Formula & Symmetry & Case & Functional & Remark & Result & observed \\
\hline
TiRhAg$_{2}$Al$_{8}$ & P422 & - & HSE12s & - & mean density of states in a window of roughly ±0.4 eV centred on E$_{F}$ 0.358 states/eV per atom & - \\
Ti3Mn & Immm & at 1.5 GPa & GGA-PBEsol & - & mean density of states in a window of roughly ±0.2 eV centred on E$_{F}$ 0.944 states/eV per atom; average electron speed at the Fermi level 2.740 10⁵ m/s & - \\
V$_{2}$CSn MAX phase & - & - & SevenNet-l3i5 (machine-learned potential) & - & lowest q = 0 optical phonon frequency ν$_{opt}$ (minus sign if imaginary) 57.19 cm⁻¹ & - \\
Mg$_{2}$AlSi & Amm2 & - & r2SCAN meta-GGA & - & mean density of states in a window of roughly ±0.2 eV centred on E$_{F}$ 0.215 states/eV per atom; average electron speed at the Fermi level 8.625 10⁵ m/s; Drude plasma energy ħω_p averaged over directions 4.879 eV; direction-averaged resistivity scaling figure of merit (ρ$_{0λ}$) 20.14 10⁻¹⁶ Ω m² & - \\
GaGeIO6 & P312 & on the lattice of GaPbIO6 & HSE06 hybrid DFT & - & computed bandgap energy 3.08 eV & - \\
GeSi$_{2}$ & Imma & under uniaxial strain of +1% in the [010] direction & r2SCAN meta-GGA & - & lowest q = 0 optical phonon frequency ν$_{opt}$ (minus sign if imaginary) 110.6 cm⁻¹; direction-averaged lattice contribution to the thermal conductivity at room temperature 57.92 W/(m·K); average κ$_{L}$ at room temperature (isotopically pure) 65.65 W/(m·K) & - \\
VSnS$_{2}$Se$_{2}$ & P$\bar{3}$m1 & - & rVV10+SOC & - & net magnetization 0.17 μB/atom & - \\
V$_{5}$Mg & Cmmm & - & PET-MAD-S 1.6 (machine-learned potential) & without LO-TO splitting & top zone-centre optical mode 376 cm⁻¹ & - \\
α-Sn & Fd-3m & +2.4% biaxial strain in the (001) plane & GGA-PBEsol & - & mean density of states in a window of roughly ±0.2 eV centred on E$_{F}$ 0.090 states/eV per atom; energy relative to the unstrained structure 6.236 meV atom⁻¹; half-trace of the in-plane stress tensor (compression negative) 1.319 GPa & - \\
Al3P2As & I-4m2 & - & GGA-PBEsol & - & computed smallest direct gap 1.746 eV & - \\
SbAsS3 & Pmn21 & - & PET-OMAD-S+D3(BJ) (machine-learned potential) & without LO-TO splitting & top zone-centre optical mode 352 cm⁻¹ & - \\
SiO$_{2}$ & Ibam & (010) plane strained biaxially by -2.4% & r2SCAN meta-GGA & - & average volume per atom 12.5 Å^3/atom & unstrained SiO2 (P3221): volume 12.56 Å³/atom (diffraction) \\